DFT results

Mg<sub>2</sub>ZnCl<sub>6</sub>, freestanding sheet; HSE06@PBE; theoretical widest gap near the Fermi level: 6.260 eV; theoretical gap between filled and empty levels: 6.260 eV
Cd3Be2S5 [Cm], Se substituting for S (site 5 of 5), 1 in 15; HSE06@PBE; theoretical widest gap near the Fermi level: 2.321 eV; theoretical gap between filled and empty levels: 2.321 eV
ordered Sn<sub>0.5</sub>Ge<sub>0.5</sub>O<sub>2</sub> [#113], point defect In<sub>Sn</sub>, 1 out of 4; mBJ; theoretical widest gap near the Fermi level: 2.814 eV; theoretical gap between filled and empty levels: 0.000 eV
ordered Mg<sub>0.5</sub>Zn<sub>0.5</sub>Cl<sub>2</sub> [#12], point defect Ga<sub>Zn</sub>, 25% Ga substitution; PBE+D3(BJ); theoretical widest gap near the Fermi level: 2.426 eV; theoretical gap between filled and empty levels: 0.259 eV
2H-WSe2 [P63/mmc], neutral Li interstitial, under +1% of biaxial strain in the (0001) plane, 24-atom cell; optB88-vdW; theoretical widest gap near the Fermi level: 0.792 eV; theoretical gap between filled and empty levels: 0.000 eV; vs lab value: undoped WSe2 (2H, P63/mmc): band gap = 1.2 eV (bulk, indirect)
SiC [I-4m2], under +1% of biaxial strain in the (001) plane; WC; theoretical widest gap near the Fermi level: 1.089 eV; theoretical gap between filled and empty levels: 1.089 eV; vs lab value: unstrained SiC (phase not stated): band gap = 3.0 eV (300 K, hexagonal polytype, c = 15.117 A)
ordered Ga<sub>1.5</sub>Al<sub>0.5</sub>O<sub>3</sub> [#146]; HSE06@PBE; theoretical widest gap near the Fermi level: 4.660 eV; theoretical gap between filled and empty levels: 4.660 eV; vs lab value: Ga1.5Al0.5O3 (alloy, monoclinic beta, C2/m): band gap = 5.15 eV (film, XPS energy loss onset)
AgCu<sub>5</sub>I<sub>6</sub> [#6], point defect Te<sub>I</sub> (site 1 of 6), 8.33% Te substitution; GFN1-xTB (tight binding); theoretical widest gap near the Fermi level: 2.540 eV; theoretical gap between filled and empty levels: 0.000 eV
GeSi<sub>5</sub> [#8], point defect Sb<sub>Ge</sub> (site 1 of 2), 25% Sb substitution; WC; theoretical widest gap near the Fermi level: 0.217 eV; theoretical gap between filled and empty levels: 0.000 eV
gallium phosphide [#166], point defect Ga<sub>P</sub><sup>×</sup>, supercell of 28 atoms; LDA; theoretical widest gap near the Fermi level: 0.447 eV; theoretical gap between filled and empty levels: 0.000 eV; vs lab value: undoped GaP (zincblende, F-43m): band gap = 2.27 eV (300 K, indirect)
ordered BaHf<sub>0.5</sub>Zr<sub>0.5</sub>O<sub>3</sub> [#123], point defect V<sub>Hf</sub><sup>×</sup>, supercell of 40 atoms; WC (remark: doubtful: the moment doesn't fit the electron count, so bands are partly filled on this k-mesh); theoretical widest gap near the Fermi level: 2.867 eV; theoretical gap between filled and empty levels: 0.000 eV
HfGeSi<sub>4</sub>N<sub>8</sub> [#82], point defect Ge<sub>i</sub><sup>×</sup>, supercell of 28 atoms; HSE06@PBE; theoretical widest gap near the Fermi level: 1.257 eV; theoretical gap between filled and empty levels: 1.257 eV
2H-molybdenum ditelluride, point defect Sb<sub>Te</sub>, 6.25% Sb substitution; r²SCAN; theoretical widest gap near the Fermi level: 0.420 eV; theoretical gap between filled and empty levels: 0.000 eV; vs lab value: undoped MoTe2 (P63/mmc): band gap = 1.0 eV (indirect, bulk)
zinc-blende GaAs [F-43m], Si substituting for As, 6.25% Si; GGA-PBEsol; theoretical widest gap near the Fermi level: 0.429 eV; theoretical gap between filled and empty levels: 0.000 eV; vs lab value: undoped GaAs (zincblende, F-43m): band gap = 1.42 eV (300 K, spectroscopic ellipsometry)
Mg<sub>2</sub>Ti<sub>3</sub>O<sub>8</sub> [#186]; GGA-PBEsol; theoretical widest gap near the Fermi level: 2.786 eV; theoretical gap between filled and empty levels: 2.786 eV
chromium(III) oxide [#167], point defect H<sub>i</sub><sup>×</sup>, supercell of 40 atoms; LDA; theoretical widest gap near the Fermi level: 0.814 eV; theoretical gap between filled and empty levels: 0.189 eV; vs lab value: undoped Cr2O3 (R-3c): band gap = 3.4 eV
MgCd<sub>5</sub>S<sub>3</sub>Te<sub>3</sub> [#6]; HSE06@PBE; theoretical widest gap near the Fermi level: 1.295 eV; theoretical gap between filled and empty levels: 1.295 eV
ordered Ga<sub>0.375</sub>Al<sub>0.625</sub>N [#156], point defect Si<sub>Ga</sub> (site 1 of 3), 16.7% Si substitution; GGA-PBE; theoretical widest gap near the Fermi level: 2.200 eV; theoretical gap between filled and empty levels: 0.000 eV
ordered W<sub>0.25</sub>Mo<sub>0.75</sub>Te<sub>2</sub> [#187], point defect V<sub>Te</sub><sup>×</sup> (site 4 of 4), supercell of 36 atoms; GGA-PBE (remark: doubtful); theoretical widest gap near the Fermi level: 0.373 eV
Zn4S3Se [Pm], Ga substituting for Zn (site 3 of 4), 25% Ga; GGA-PBE; theoretical widest gap near the Fermi level: 0.713 eV; theoretical gap between filled and empty levels: 0.000 eV
KSbSe<sub>2</sub> [#13], point defect Bi<sub>Se</sub> (site 2 of 2), 1 out of 16; B3LYP (remark: doubtful); theoretical widest gap near the Fermi level: 1.354 eV
ordered Hf<sub>0.25</sub>Zr<sub>0.25</sub>Ti<sub>0.5</sub>O<sub>2</sub> [#8]; GLLB-SC; theoretical widest gap near the Fermi level: 5.099 eV; theoretical gap between filled and empty levels: 5.099 eV
cesium fluorosilicate [#225]; PBE0@PBE; theoretical widest gap near the Fermi level: 10.19 eV; theoretical gap between filled and empty levels: 10.19 eV
Ca<sub>4</sub>GeN<sub>4</sub> [#14]; GGA-PBEsol; theoretical widest gap near the Fermi level: 1.465 eV; theoretical gap between filled and empty levels: 1.465 eV